A neutral Hf self-interstitial in HfPt<sub>3</sub>S<sub>2</sub>Se<sub>6</sub> [Cm] (simulation box of 24 atoms) was studied in PBE0, where its calculated largest spacing between adjacent energy levels near the Fermi level equals 0.786 eV and its calculated energy separation between the highest filled and lowest empty states equals 0.786 eV.
A neutral vacant Hg site (site 3 of 3) in CdHg<sub>5</sub>S<sub>6</sub> [P1] (simulation box of 24 atoms) was studied in PBEsol+D3(BJ), where its calculated largest spacing between adjacent energy levels near the Fermi level equals 1.096 eV and its calculated energy separation between the highest filled and lowest empty states equals 0.045 eV.
Within DD-PBE0, a substitutional Re impurity at the Sn site in K2NiF4-type dibarium stannate (1 out of 5) (remark: doubtful) is found to have a calculated largest spacing between adjacent energy levels near the Fermi level of 3.223 eV.
Within HSE06, a neutral vacant Sc site in BaHfO<sub>6</sub>Sc<sub>2</sub> [Pmc2<sub>1</sub>] (simulation box of 40 atoms) is found to have a calculated largest spacing between adjacent energy levels near the Fermi level of 2.724 eV, a calculated energy separation between the highest filled and lowest empty states of 1.414 eV, a net spin magnetization integrated over the cell of 3 μ_B and a largest atomic spin magnetic moment of 0.693 μ_B.
Neutral Se on the S site (next to 3 Zr) in HfS<sub>4</sub>Se<sub>2</sub>Zr<sub>2</sub> [P-3m1] (simulation box of 36 atoms) was studied in rev-vdW-DF2, where its calculated largest spacing between adjacent energy levels near the Fermi level equals 0.449 eV and its calculated energy separation between the highest filled and lowest empty states equals 0.449 eV.
A substitutional Bi impurity at the Sn site in Mo<sub>2</sub>S<sub>10</sub>Sn<sub>2</sub>W [P1] (1 out of 4) was studied in HSE06, where its calculated largest spacing between adjacent energy levels near the Fermi level equals 0.343 eV and its calculated energy separation between the highest filled and lowest empty states equals 0.000 eV.
Within DSH, a substitutional S impurity at the Br site (next to 2 Be) in BeBr<sub>3</sub>Cs [Cmc2<sub>1</sub>] (1 out of 18) (remark: doubtful) is found to have a calculated largest spacing between adjacent energy levels near the Fermi level of 4.220 eV.
tin dichloride (SnCl<sub>2</sub>) [C2/m] was studied in PBE0-1/3, where its calculated largest spacing between adjacent energy levels near the Fermi level equals 4.184 eV and its calculated energy separation between the highest filled and lowest empty states equals 4.184 eV. Experimentally, SnCl2 (Pnma) has a band gap of 3.9 eV.
Within HSE06, a substitutional Se impurity at the I site in Br<sub>3</sub>Cu<sub>2</sub>HgI [P1] (1 out of 5) is found to have a calculated largest spacing between adjacent energy levels near the Fermi level of 0.931 eV, a calculated energy separation between the highest filled and lowest empty states of 0.717 eV, a net spin magnetization integrated over the cell of 1 μ_B and a largest atomic spin magnetic moment of 0.266 μ_B.
Neutral Y on the In site (site 2 of 2) in Br<sub>6</sub>CsIn<sub>2</sub>Y [R3] (simulation box of 30 atoms) was studied in HSE06, where its calculated largest spacing between adjacent energy levels near the Fermi level equals 2.162 eV, its calculated energy separation between the highest filled and lowest empty states equals 0.745 eV, its net spin magnetization integrated over the cell equals 2 μ_B and its largest atomic spin magnetic moment equals 0.530 μ_B.
Within rVV10, a neutral He interstitial in VBr2 [P-3m1] (27-atom cell) (remark: not the ground state) is found to have a calculated largest spacing between adjacent energy levels near the Fermi level of 1.165 eV and a calculated energy separation between the highest filled and lowest empty states of 1.165 eV.
A substitutional Sr impurity at the Bi site in Bi<sub>2</sub>Ge<sub>3</sub>O<sub>9</sub> [P6<sub>3</sub>/m] (1 out of 4) was studied in r²SCAN, where its calculated largest spacing between adjacent energy levels near the Fermi level equals 3.308 eV and its calculated energy separation between the highest filled and lowest empty states equals 0.314 eV.
Ca<sub>2</sub>F<sub>2</sub>Te [I4/mmm] was studied in HSE06, where its calculated largest spacing between adjacent energy levels near the Fermi level equals 2.245 eV and its calculated energy separation between the highest filled and lowest empty states equals 2.245 eV.
A neutral vacant Ge site (site 5 of 6) in Ge<sub>2</sub>SSe [P3m1] (simulation box of 48 atoms) was studied in HSE06, where its calculated largest spacing between adjacent energy levels near the Fermi level equals 0.337 eV and its calculated energy separation between the highest filled and lowest empty states equals 0.000 eV. Experiment gives undoped Ge2SSe (alloy, Pnma) a band gap of 1.28 eV (optical absorption).
A neutral vacant O site (2-fold site) in a sheet of cupric sulfate (CuSO<sub>4</sub>) (simulation box of 24 atoms) was studied in LDA, where its calculated largest spacing between adjacent energy levels near the Fermi level equals 3.784 eV and its calculated energy separation between the highest filled and lowest empty states equals 0.057 eV.
Within HSE06@PBE, neutral C on the Sn site in zinc-blende tin monocarbide (simulation box of 32 atoms) is found to have a calculated largest spacing between adjacent energy levels near the Fermi level of 1.050 eV and a calculated energy separation between the highest filled and lowest empty states of 1.050 eV.
Within PBEsol, Ag<sub>3</sub>F<sub>12</sub>Sb [P-1] is found to have a calculated largest spacing between adjacent energy levels near the Fermi level of 1.128 eV and a calculated energy separation between the highest filled and lowest empty states of 0.000 eV.
kesterite AgCuSe<sub>4</sub>SnZn was studied in HSE06 (remark: doubtful), where its calculated largest spacing between adjacent energy levels near the Fermi level equals 0.865 eV. As measured, AgCuSe4SnZn (alloy, I-4) has a band gap of 1.12 eV (film).
A substitutional Fe impurity at the Ni site (site 2 of 2) in α-nickel(II) molybdate (1 out of 4) was studied in HSE06 (remark: doubtful), where its calculated largest spacing between adjacent energy levels near the Fermi level equals 1.740 eV. When undoped NiMoO4 (C2/m) is measured, the band gap is 2.2 eV.
Within rSCAN, neutral S on the Rh site in AgRhS<sub>4</sub>Sn [Imma] (simulation box of 28 atoms) is found to have a calculated largest spacing between adjacent energy levels near the Fermi level of 0.455 eV and a calculated energy separation between the highest filled and lowest empty states of 0.000 eV.
Within DD-r2SCANH, AlIn<sub>3</sub>O<sub>8</sub>Zn<sub>2</sub> [R-3m] is found to have a calculated largest spacing between adjacent energy levels near the Fermi level of 4.475 eV and a calculated energy separation between the highest filled and lowest empty states of 4.475 eV.
Within GW (G0W0 from HSE06), Au substituting for Ag (site 2 of 2) in LiAg2SbSe4 [I-4] (1 in 8) (remark: doubtful) is found to have a calculated largest spacing between adjacent energy levels near the Fermi level of 1.058 eV.
Ga<sub>3</sub>InSeTe<sub>3</sub> [P3m1] was studied in HSE06+D3(BJ), where its calculated largest spacing between adjacent energy levels near the Fermi level equals 1.173 eV and its calculated energy separation between the highest filled and lowest empty states equals 1.173 eV.
A substitutional Bi impurity at the S site in orthorhombic silicon(IV) sulfide (1 out of 32) was studied in DD-r2SCANH, where its calculated largest spacing between adjacent energy levels near the Fermi level equals 2.921 eV, its calculated energy separation between the highest filled and lowest empty states equals 2.921 eV, its net spin magnetization integrated over the cell equals 1 μ_B and its largest atomic spin magnetic moment equals 0.423 μ_B.